Computed values

## SmVO4 (P21/c)
r²SCAN+U results
bulk modulus: 117 GPa
experimental value: SmVO4 (I41/amd): bulk modulus 129 GPa (powder, high-pressure X-ray diffraction in methanol-ethanol-water)

## ReTaP<sub>2</sub> (P-6m2, no. 187)
r²SCAN results
bulk modulus: 235 GPa

## Cu<sub>7</sub>Ge<sub>2</sub> (P-62m, no. 189)
r²SCAN results
bulk modulus: 138 GPa

## ZrNbC (P4/nmm)
GGA-PBEsol results
bulk modulus: 203 GPa

## Pt<sub>16</sub>Pd<sub>4</sub>As<sub>5</sub>Se<sub>11</sub> (P1, no. 1)
r²SCAN results
bulk modulus: 140 GPa

## KSbO3 (R-3)
r²SCAN+rVV10 results
bulk modulus: 82 GPa

## Cu<sub>3</sub>Sc<sub>7</sub>Ge<sub>4</sub>W<sub>12</sub>S<sub>42</sub> (P1, no. 1)
r²SCAN results
bulk modulus: 53 GPa

## Be<sub>4</sub>ZnS<sub>5</sub> (I-4, no. 82)
r²SCAN results
bulk modulus: 93 GPa